Computed values

## Zn2SSe (Cm)
vdW-DF-cx results
theoretical E$_{g}$ (direct): 1.752 eV

## ordered W$_{0.5}$Mo$_{0.5}$O$_{3}$ (Imma)
AM05 results
theoretical E$_{g}$ (direct): 0.156 eV

## orthorhombic MgSiN2 (Pna21)
HSE06@PBE results
theoretical E$_{g}$ (direct): 5.781 eV
experimental value: MgSiN2 (Pna21): smallest direct gap 6.35 eV (film, optical transmittance)

## BiSbTe3, sheet, +1.6% biaxial strain in its plane
PBEsol results
theoretical E$_{g}$ (direct): 0.975 eV

## dolomite-type BaB$_{2}$SnO$_{6}$
HSE06@PBE results
theoretical E$_{g}$ (direct): 5.969 eV

## K$_{2}$NaGaAs$_{2}$ (Ibam), -1% biaxial strain in the (001) plane
PBE0@PBE results
theoretical E$_{g}$ (direct): 2.344 eV

## orthorhombic Ca$_{2}$Si, -3% uniaxial strain along [010]
LDA (VWN) results
theoretical E$_{g}$ (direct): 0.317 eV
experimental value: unstrained Ca2Si (Pnma): band gap 0.9 eV (298 K, from conductivity slope or optical absorption edge, not stated which)

## SnSiO4 (P2), -4.5% uniaxial strain along [010], other dimensions held
PBE0@PBE results
theoretical E$_{g}$ (direct): 4.718 eV

## Sr$_{2}$PbSnF$_{8}$ (P4mm)
HSE06@PBE results
theoretical E$_{g}$ (direct): 4.262 eV

## MoWSSe$_{3}$ (P3m1)
GFN1-xTB (tight binding) results
remark: doubtful: it relaxed to a cell whose proportions differ from the given one's by over 8%
theoretical E$_{g}$ (direct): 0.936 eV

## Cs$_{6}$OCl$_{4}$ (R-3c), +2% biaxial strain in the (0001) plane
HSE06@PBE results
theoretical E$_{g}$ (direct): 3.268 eV

## WMoS2Se2 (Pm)
r2SCAN+D3(BJ) results
theoretical E$_{g}$ (direct): 1.299 eV
experimental value: WMoS2Se2 (alloy, P63/mmc): optical gap 1.74 eV (nanostructure, UV-Vis absorbance)

## ordered Hf$_{0.25}$Ti$_{0.75}$O$_{2}$ (C222), +3% biaxial strain in the (100) plane
GFN1-xTB (tight binding) results
theoretical E$_{g}$ (direct): 1.585 eV

## Hf$_{2}$ZrTiO$_{8}$ (C222)
HSE06 results
theoretical E$_{g}$ (direct): 4.569 eV

## t-Te, +2.4% biaxial strain in the (0001) plane
r2SCAN+D3(BJ)-ATM results
theoretical E$_{g}$ (direct): 0.636 eV
experimental value: unstrained Te (P3121): band gap 0.34 eV (300 K)

## CaTiO$_{3}$ (P4mm)
rev-vdW-DF2 results
theoretical E$_{g}$ (direct): 2.767 eV
experimental value: CaTiO3 (orthorhombic perovskite, Pnma): smallest direct gap 3.5 eV (Gamma-Gamma, approximate)